{"formula": "MnAu", "sg": "Pm-3m, No. 221", "case": "ε_[001] = +0.5%, uniaxial", "xc": "DFT (PBE)", "calculated band gap [eV]": 0.00, "expt.": "unstrained MnAu (phase not stated): band gap 0 eV (metallic, no gap)"}
{"formula": "BiVSe₄", "sg": "Cmcm, No. 63", "xc": "DFT (PBEsol)", "atomic volume [Å³ per atom]": 28.4}
{"formula": "YOBr", "case": "ultrathin sheet, constrained to the SbOBr lattice", "xc": "DFT-LDA", "ionization potential (IP) [eV]": 7.66}
{"formula": "SrMg2Bi2", "sg": "P-3m1", "case": "+2.4% uniaxial strain along [11-20], other dimensions held", "xc": "PBE0@PBE", "calculated band gap [eV]": 1.57}
{"formula": "Fe₆CoPdNi₂", "sg": "P4mm, No. 99", "case": "ε_[100] = -1.5%, uniaxial", "xc": "DFT (PBEsol)", "DOS near E_F (about ±0.2 eV) [states/eV per atom]": 0.912, "DOS spin polarization near E_F [%]": -44.84, "highest spin magnetic moment among all atomic sites [Bohr magnetons]": 2.747, "energy difference ΔE with respect to the unstrained lattice [meV per atom]": 1.073, "uniaxial stress σ (positive in tension) [GPa]": -2.048}
{"formula": "NiSnCl₆", "sg": "R3, No. 146", "xc": "DFT-LDA", "remark": "doubtful: it includes the strain energy of another functional's geometry", "enthalpy of formation [eV per atom]": -0.99}
{"formula": "Sc2PBr", "sg": "P4/mmm", "xc": "PET-MAD-S 1.6 (machine-learned potential)", "bulk modulus B [GPa]": 82}
{"formula": "ordered In₀.₈Ga₀.₂As", "sg": "R3m, No. 160", "xc": "DFT (PBEsol)", "enthalpy of formation [eV per atom]": -0.20}
{"formula": "WMoO6", "case": "sheet, +3% biaxial strain in its plane", "xc": "DFT (PBE)", "calculated band gap [eV]": 1.88}
{"formula": "CdTe", "case": "under biaxial strain of +1.5% in the (001) plane, other dimensions fixed", "xc": "Stillinger-Weber (force field)", "remark": "without LO-TO splitting", "maximum zone-center phonon frequency (no LO-TO splitting) [cm^-1]": 166, "expt.": "unstrained CdTe (F-43m): highest zone-centre phonon 141 cm⁻¹ (Raman scattering)"}
{"formula": "CdZn₅O₆", "sg": "Cm, No. 8", "case": "-1.2% equibiaxial strain in (100)", "xc": "revPBE", "atomic volume [Å³ per atom]": 13.0}
{"formula": "MnFe₃", "sg": "P4/mmm, No. 123", "case": "-1% equibiaxial strain in (110)", "xc": "DFT (PBE)", "DOS near E_F (about ±0.2 eV) [states/eV per atom]": 1.100, "average electron speed at the Fermi level [10⁵ m/s]": 2.615, "DOS spin polarization near E_F [%]": 48.25, "highest spin magnetic moment among all atomic sites [Bohr magnetons]": 2.153, "energy difference ΔE with respect to the unstrained lattice [meV per atom]": 1.693, "mean in-plane normal stress in the tension-positive convention [GPa]": -2.405}
{"formula": "CuFeOS", "sg": "P3m1, No. 156", "xc": "CHGNet 0.3.0 (machine-learned potential)", "remark": "not the ground state", "Voigt–Reuss–Hill shear modulus [GPa]": 4.73, "VRH-averaged elastic modulus E [GPa]": 13.90, "C11 [GPa]": 99.31, "C12 [GPa]": 82.83, "C13 [GPa]": 60.15, "C33 [GPa]": 86.41}
{"formula": "cubic InN", "xc": "GFN1-xTB (tight binding)", "atomic volume [Å³ per atom]": 17.4, "expt.": "InN (P63mc): volume 15.39 Å³/atom (diffraction)"}
{"formula": "Mg₃SbBi", "sg": "P3m1, No. 156", "case": "-0.8% equibiaxial strain in (0001)", "xc": "DFT (PBEsol)", "remark": "doubtful: the gap is so narrow that the bands may be crossed or inverted", "calculated band gap [eV]": 0.06}
{"formula": "CoFeNi₂", "sg": "P4mm, No. 99", "case": "ε_[001] = +2%, uniaxial", "xc": "MACE-MPA-0 (machine-learned potential)", "energy difference ΔE with respect to the unstrained lattice [meV per atom]": 2.373, "uniaxial stress σ (positive in tension) [GPa]": 3.449}
{"formula": "Na2MnCoAs2", "sg": "P-4m2", "xc": "PET-OMat-S (machine-learned potential)", "enthalpy of formation [eV per atom]": -0.35}
{"formula": "beta-quartz GeO₂", "case": "pressurized to 8 GPa", "xc": "DFT (PBE)", "remark": "doubtful", "hole effective mass (harmonic mean over directions) [m_e]": 2.627}
{"formula": "Ta₃WC₄", "sg": "Pmmm, No. 47", "xc": "DFT (PBEsol)", "DOS near E_F (about ±0.2 eV) [states/eV per atom]": 0.349}
{"formula": "HfVS₄", "sg": "P-3m1, No. 164", "xc": "rev-vdW-DF2", "highest spin magnetic moment among all atomic sites [Bohr magnetons]": 1.078}
{"formula": "Na₂GdSi₄", "sg": "Ima2, No. 46", "xc": "PBE+U", "atomic volume [Å³ per atom]": 22.0}
{"formula": "ZrSiN₂O", "sg": "Cc, No. 9", "xc": "DFT (PBE)", "ρ_calc [g/cm³]": 3.465, "mean nearest-neighbour distance [Å]": 1.740, "lattice parameter along the a axis [Å]": 10.17, "unit-cell parameter b [Å]": 5.727, "lattice constant c [Å]": 5.380, "conventional unit cell angle β [°]": 91.36}
{"formula": "ordered ReS₀.₅Se₁.₅", "case": "ultrathin sheet, constrained to the W₂SSe₃ lattice", "xc": "WC", "DOS near E_F (about ±0.2 eV) [states/eV per atom]": 0.357}
{"formula": "Zr₂WTiSi₄", "sg": "Pm, No. 6", "case": "ε_[100] = -2.4%, uniaxial", "xc": "r2SCAN meta-GGA", "calculated band gap [eV]": 0.00}
{"formula": "ScV₂N₂I", "sg": "P-6m2, No. 187", "xc": "TPSS", "total magnetic moment per atom [Bohr magnetons per atom]": 0.20}
{"formula": "wurtzite InAs", "xc": "DFT (PBEsol)", "bulk modulus B [GPa]": 55, "expt.": "InAs (cubic, F-43m): bulk modulus 58 GPa"}
{"formula": "ordered Ge₀.₃₇₅Si₀.₆₂₅", "sg": "Cmm2, No. 35", "xc": "r2SCAN meta-GGA", "enthalpy of formation [eV per atom]": 0.01}
{"formula": "Sr₂TiSnO₆", "sg": "Pmm2, No. 25", "xc": "optB86b-vdW", "remark": "doubtful", "hole effective mass (harmonic mean over directions) [m_e]": 1.132}
{"formula": "Hf3Zr2S10", "case": "sheet, +1.5% uniaxial strain along a shortest lattice vector, other dimensions held", "xc": "RPBE", "ionization potential (IP) [eV]": 6.41}
{"formula": "beta-SiBr₄", "case": "+1.5% [001] uniaxial strain, lateral dimensions fixed", "xc": "r2SCAN+D3(BJ)", "mean nearest-neighbour distance [Å]": 2.194, "distance from silicon to the closest atom in its first coordination shell [Å]": 2.193, "maximum distance from Si to its first-shell neighbors [Å]": 2.196}
{"formula": "CuAl", "sg": "Pm-3m, No. 221", "xc": "r2SCAN meta-GGA", "atomic volume [Å³ per atom]": 12.9, "expt.": "CuAl (C2/m): volume 14.03 Å³/atom (diffraction)"}
{"formula": "Co2GeSi", "sg": "P21/m", "xc": "DFT (PBEsol)", "ρ_calc [g/cm³]": 7.563, "mean nearest-neighbour distance [Å]": 2.280, "lattice parameter along the a axis [Å]": 5.314, "unit-cell parameter b [Å]": 3.001, "lattice constant c [Å]": 6.019, "conventional unit cell angle β [°]": 90.18}